Simulation summary

Na3Ag3Bi2 (space group R-3m, #166) / r2SCAN / volume: 26.6 Å3/atom
C2N2Te (space group Cmce), at 4.5 GPa / HSE06+D3 / volume: 17.8 Å3/atom
sodium metaniobate (space group P4mm, #99) / PBEsol / volume: 12.4 Å3/atom [measured: NaNbO3 (Pbcm): volume 11.92 Å³/atom (diffraction)]
BaCaSnO4 (space group Cmc21, #36) / PBEsol / volume: 15.0 Å3/atom